Simulation summary

O4SiSn [Cc]
functional: HSE06@PBE
computed smallest valence-to-conduction band gap at the same k-point: 5.100 eV

Ge2N8SiSn3 [Pm], -2% (001) biaxial strain
functional: PBE0@PBE
computed smallest valence-to-conduction band gap at the same k-point: 3.113 eV

GaInN4Y2 [R3m]
functional: DFT (PBE)
computed smallest valence-to-conduction band gap at the same k-point: 1.242 eV

silica (SiO2) [I41/amd]
functional: DFT (PBE)
computed smallest valence-to-conduction band gap at the same k-point: 6.434 eV
observed: SiO2 (P42/mnm): optical gap 8.75 eV (single crystal, 290 K, optical absorption threshold)

4H-silicon carbide, (0001)-plane biaxial strain: +3.6%, cell clamped out of plane
functional: LDA (VWN)
computed smallest valence-to-conduction band gap at the same k-point: 3.108 eV
observed: unstrained SiC (cubic, F-43m): smallest direct gap 6.0 eV (300 K)

ClCsFRb [P4mm], uniaxial [110] strain of +0.5%
functional: vdW-DF-cx
computed smallest valence-to-conduction band gap at the same k-point: 5.074 eV

Mo2SeTe3 [P3m1]
functional: HSE06@PBE
computed smallest valence-to-conduction band gap at the same k-point: 1.300 eV

Si3GeO8 [C2/m]
functional: vdW-DF2
computed smallest valence-to-conduction band gap at the same k-point: 2.614 eV

BGaNP [P3m1], pressure: 10 GPa
functional: PBE0@PBE
computed smallest valence-to-conduction band gap at the same k-point: 2.177 eV

Cd5STe4 [R3m]
functional: DFT (LDA)
computed smallest valence-to-conduction band gap at the same k-point: 0.273 eV

gallium niobate (GaNbO4) [Cmmm], (001)-plane biaxial strain: +1.5%, cell clamped out of plane
functional: HSE06@PBE
computed smallest valence-to-conduction band gap at the same k-point: 3.438 eV

Cs3TaNb2O9 [Cmmm]
functional: HSE06@PBE
computed smallest valence-to-conduction band gap at the same k-point: 3.176 eV

O6Si2Zr [C222], pressure: 4.5 GPa
functional: HSE06@PBE
computed smallest valence-to-conduction band gap at the same k-point: 7.081 eV

O8SiZr3 [Immm], in the Sn3SiO8 lattice
functional: DFT (LDA)
computed smallest valence-to-conduction band gap at the same k-point: 2.493 eV

ZnS [P63/mmc]
functional: PBEsol0
computed smallest valence-to-conduction band gap at the same k-point: 3.489 eV
observed: ZnS (β, zincblende, F-43m): band gap 3.84 eV

AlAs7Ga4In2 [Imm2]
functional: DFT (PBE)
computed smallest valence-to-conduction band gap at the same k-point: 0.252 eV